DFT results

DD-RSH-CAM with spin-orbit coupling predicts that K2CuNbSe4 in Fddd has a computed band gap of 3.22 eV.
hybrid DFT (HSE06) gives LiLaO2 in P21/c a computed band gap of 5.19 eV.
hybrid DFT (HSE06) predicts that InAsTe in Pnma has a computed band gap of 0.77 eV.
DD-r²SCANH with spin-orbit coupling gives TlTi2(PO4)3 in R-3c a computed band gap of 5.13 eV.
r²SCANh gives Ca16MnSn15O48 in P-1 a computed band gap of 3.58 eV.
hybrid DFT (HSE06) gives Cu2CdSiTe2S2 in Fmm2 a computed band gap of 1.17 eV.
Measurements on GaO(OH) (Pnma) find a band gap of 4.9 eV (nanostructure, UV-vis absorption). GW (G₀W₀@r²SCAN) predicts that α-gallium oxyhydroxide in Pnma (start: r²SCAN) has a computed band gap of 6.33 eV.
When AlAs (F-43m) is measured, the band gap is 2.15 eV (300 K). TASK predicts that zinc-blende AlAs in F-43m has a computed band gap of 2.45 eV.
r²SCANh gives Bi17Sc6InO36 in P1 a computed band gap of 3.45 eV.
DFT (r2SCAN) gives SrNb6O16 in Amm2 a computed band gap of 2.19 eV.
hybrid DFT (HSE06) predicts that Bi3In5O12 in Ia-3d has a computed band gap of 3.63 eV.
DD-r²SCANH with spin-orbit coupling predicts that In2Se5 in C2/m has a computed band gap of 1.61 eV.
r²SCAN0 gives ThHf7O16 in Fm-3m a computed band gap of 6.24 eV.
In the lab, CdP2 (P43212) shows a band gap of 2.02 eV (single crystal, 293 K). HSE06+D3 gives CdP2 in Pna21 a computed band gap of 2.12 eV.
HSE06 with spin-orbit coupling predicts that Pd2AuBi in Fm-3m has a computed band gap of 0.00 eV.
an optimally tuned hybrid with spin-orbit coupling predicts that ordered Mg0.25Zn0.75Se in I-42m has a computed band gap of 3.24 eV.
DFT (r2SCAN) predicts that RuSi2 in C2/m has a computed band gap of 0.00 eV.
DD-r²SCANH with spin-orbit coupling predicts that Ga2GeO5 in Pnnm has a computed band gap of 6.21 eV.
HSE06+D3 predicts that Nd2SiI2 in R-3m (remark: 4f levels left out) has a computed band gap of 0.25 eV.
hybrid DFT (HSE06) predicts that YBiTe3 in R3m has a computed band gap of 1.32 eV.
hybrid DFT (HSE06) predicts that TaNbO4 in I41/a has a computed band gap of 1.33 eV.
PBE0 gives K4Sn2Si3O12 in R-3c a computed band gap of 5.68 eV.
GW (G₀W₀@HSE06) predicts that Ag2SiTe2Se in Cmc21 (start: HSE06) has a computed band gap of 1.39 eV.
hybrid DFT (HSE06) predicts that RbYTe2 in R-3m has a computed band gap of 2.01 eV.
r²SCANh predicts that Cd8Ga7AlP8S8 in P1 has a computed band gap of 2.35 eV.
DFT (r2SCAN) predicts that Y7RhZr8N16 in P-1 has a computed band gap of 0.00 eV.
r²SCAN+rVV10 predicts that Sc4N in C2/c has a computed band gap of 0.00 eV.
r²SCAN+rVV10 predicts that Sc3SbS in Pnma has a computed band gap of 0.00 eV.
DFT (r2SCAN) gives Mg5Pd6Si in Cmmm a computed band gap of 0.00 eV.
Experiment gives AgInGeSe4 (tetragonal) a band gap of 1.58 eV. hybrid DFT (HSE06) predicts that AgInGeSe4 in I-4 has a computed band gap of 1.87 eV.
hybrid DFT (HSE06) predicts that PrMn2O5 in Pbam (remark: 4f levels left out) has a computed band gap of 3.36 eV.
hybrid DFT (HSE06) predicts that Cs2PtSb2 in Cmcm has a computed band gap of 1.24 eV.